compound; space group; case; method; remark; result; lab value
TaIr3O8; R-3; -; HSE06 hybrid DFT; -; near-Fermi-level density of states (DOS, window half-width ≈ 0.4 eV) 0.257 states/eV per atom; -
YMn2Co2; I4/mmm; -0.5% biaxial strain in the (110) plane; DFT (PBEsol); doubtful; volume 14.4 A^3/atom; -
trigonal Zn3PrBi2; P-3m1; -; PBEsol+SOC; -; magnetic moment per atom 0.40 Bohr magnetons per atom; -
rhombohedral MgTi3Pt4; R-3m; -; r2SCAN meta-GGA; -; heat of formation -0.92 eV/atom; -
cubic HfCo3; Pm-3m; -; SevenNet-l3i5 (machine-learned potential); -; volume 13.0 A^3/atom; -
LiZrPdIn; P4/nmm; -; HSE06 hybrid DFT; -; theoretical Eg 0.00 eV; -
tetragonal NaLiBeGeSe4; I-4; uniaxially strained by +1% along [001]; DFT (PBEsol); -; volume 22.8 A^3/atom; -
tetragonal AgGa4AlSe8; P-42m; -; TASK; -; theoretical Eg 1.57 eV; -
monoclinic Nb2VN3; Cm; uniaxially strained by +2.4% along [100]; DFT (PBEsol); -; "near-Fermi-level density of states (DOS, window half-width ≈ 0.4 eV) 0.294 states/eV per atom; E_strain 9.148 meV/atom; longitudinal stress in uniaxial tension (+) or compression (−) 12.48 GPa"; -
B-tantala; -; uniaxially strained by -1.5% along [100]; HSE06 hybrid DFT; -; "a-axis lattice constant 12.63 Å; b-axis lattice constant 4.897 Å; c 5.555 Å; mass per unit volume 8.780 g/cc; average nearest-neighbor distance 1.885 Å; shortest Ta–X distance (X in the first shell) 1.830 Å"; "Ta2O5 (C2/c): a = 12.785, b = 4.854, c = 5.528 Å (X-ray powder diffraction, on the paper's own axes); unstrained Ta2O5 (tetragonal (high)): density 8.5 g/cm³"
trigonal Co2AlPb2; P-3m1; -; DFT (PBEsol); -; volume 18.9 A^3/atom; -
orthorhombic carbon ditelluride; Pbcn; at a pressure of 1 GPa; rVV10; without LO-TO splitting; highest-frequency Γ mode without LO–TO splitting 1056 cm^-1; -
hexagonal TiAlB4; P6/mmm; under biaxial strain of -1.5% in the (11-20) plane; r2SCAN meta-GGA; -; "a-axis lattice constant 2.970 Å; c 12.87 Å; mass per unit volume 3.955 g/cc; average nearest-neighbor distance 1.913 Å; shortest B–X distance (X in the first shell) 1.710 Å; longest B–neighbour distance in the first coordination sphere 1.729 Å"; -
tetragonal Ca2IrO4; I4/mmm; -; DFT-LDA; -; heat of formation -2.31 eV/atom; -
rhombohedral V4W; R-3m; -; r2SCAN meta-GGA; -; theoretical Eg 0.00 eV; -
orthorhombic VMnCoPt; Pmmm; -; PET-OMat-S (machine-learned potential); -; heat of formation -0.33 eV/atom; -